Computed values

DFT-r2SCAN run on tetragonal LuZrGe [P4/nmm] finished: e-ph resistivity at 300 K (I ∥ ab) = 34.51 μΩ-cm, c-axis ρ_e-ph at 300 K = 101.9 μΩ-cm, dimensionless electron–phonon coupling λ_el-ph = 0.368, electron MFP at 300 K = 5.320 nm
rVV10 run on hexagonal MoVSe4 [P-6m2] finished: largest single-site spin moment (m_max) = 0.933 μB
r2SCAN0 run on ilmenite NiTiO3 [R-3] (remark: not the ground state) finished: largest single-site spin moment (m_max) = 1.765 μB [observed: ordered moment = 2.25 μB (powder, for Ni, neutron diffraction)]
DFT-PBEsol run on tetragonal ScRhAu2 [P4/mmm], +3% uniaxial strain along [110], other dimensions held finished: average DOS within approximately ±0.2 eV of the Fermi level = 0.138 states/eV per atom, strain energy per atom = 9.628 meV atom⁻¹, stress along the uniaxial loading direction (positive for tension) = 6.118 GPa
TPSSh run on tetragonal Mg3BN3 [P4/mmm], -2% biaxial strain in the (001) plane finished: calculated smallest direct gap = 1.319 eV
r2SCAN+D3(BJ) run on trigonal YGa4AlN6 [P3m1] finished: static k value = 11.1
DFT-r2SCAN run on Ti3RuCu4 [P4/mmm] finished: mass density = 7.702 g/cc, mean nearest-neighbor separation = 2.573 Å, unit-cell edge length a = 3.106 Å, lattice constant c = 11.15 Å, ⟨d⟩ from the Cu site to its 14 NNs = 2.749 Å
DFT-PBEsol run on orthorhombic SrCa3Te2S2 [Cmmm], +1.5% biaxial strain in the (001) plane, other dimensions held finished: calculated E_gap = 1.69 eV
DFT-PBEsol run on AlB2-type CaSi2 [P6/mmm], at 10 GPa finished: average DOS within approximately ±0.2 eV of the Fermi level = 0.461 states/eV per atom, Fermi-surface average of v_F = 5.994 10⁵ m/s
DFT-r2SCAN run on tetragonal LaSiAl3 [I4mm] finished: volume per atom = 20.2 Å³ per atom
MACE-MPA-0+D3(BJ) (machine-learned potential) run on monoclinic Li2TeI3Br3 [Cm] finished: enthalpy of formation = -1.08 eV per atom
DFT-r2SCAN run on orthorhombic Ba2Sc2Ag2S4TeSe [Amm2] finished: enthalpy of formation = -1.63 eV per atom
DFT-PBEsol run on tetragonal SbAsO4 [I41/a] finished: volume per atom = 12.1 Å³ per atom [observed: SbAsO4 (P21/m): volume = 14.65 Å³/atom (diffraction)]
r2SCAN-L run on orthorhombic MoP2 [Cmc21], -0.5% uniaxial strain along [100] finished: average DOS within approximately ±0.2 eV of the Fermi level = 0.175 states/eV per atom, strain energy per atom = 0.363 meV atom⁻¹, stress along the uniaxial loading direction (positive for tension) = -1.364 GPa
MACE-MPA-0+D3(BJ) (machine-learned potential) run on trigonal CsBaGaCl6 [P312] finished: enthalpy of formation = -1.97 eV per atom
LAK run on orthorhombic VWCN [Pmn21] finished: average DOS within approximately ±0.2 eV of the Fermi level = 0.102 states/eV per atom